DFT results

gamma-InSe (space group R3m), +2% uniaxial strain along [11-20]; r²SCAN+rVV10; theoretical direct band gap: 0.529 eV; vs experiment: unstrained InSe (rhombohedral, R3m): smallest direct gap 1.35 eV
MoWTe4 (space group P-6m2); GW (G0W0 from PBE); theoretical direct band gap: 1.264 eV
alpha-Si3N4; DFT (LDA); theoretical direct band gap: 4.563 eV; vs experiment: optical gap 5.6 eV (powder, diffuse reflectance edge)
CdZnSe2 (space group R3m); HSE06@PBE; theoretical direct band gap: 1.583 eV; vs experiment: CdZnSe2 (alloy, F-43m): band gap 2.1 eV (experimental value quoted from Adachi's 2009 compilation)
Sr2AlNbO6 (space group P4/mmm), -3% biaxial strain in the (100) plane, other dimensions held; PW91; theoretical direct band gap: 0.974 eV
PbS, 2D slab; DFT-PBEsol; theoretical direct band gap: 1.578 eV
Sn3SiO8 (space group Cmmm); DFT-PBEsol (remark: doubtful); theoretical direct band gap: 1.215 eV
Ge3Si (space group P3m1); DFT-PBE; theoretical direct band gap: 0.299 eV
HgCd3S2Se2 (space group P3m1); HSE06@PBE; theoretical direct band gap: 1.125 eV
Th2CeO6 (space group Immm), -1.6% uniaxial strain along [001]; DFT-PBEsol; theoretical direct band gap: 1.998 eV
InGa2AlO6 (space group Cm), +1% uniaxial strain along [010]; HSE06@PBE; theoretical direct band gap: 4.031 eV
In6P2AsSb3 (space group Pmm2); PBE0; theoretical direct band gap: 1.124 eV
InAlO3 (space group R3m), -0.75% biaxial strain in the (10-10) plane; HSE06@PBE; theoretical direct band gap: 3.920 eV
Hf3Si3N8 (space group Pm); HSE06@PBE; theoretical direct band gap: 3.394 eV
RbSnI3 (space group Pm-3m); GW (G0W0 from PBE); theoretical direct band gap: 0.755 eV
MgCo2O4 (space group Pmmn); HSE03; theoretical direct band gap: 3.436 eV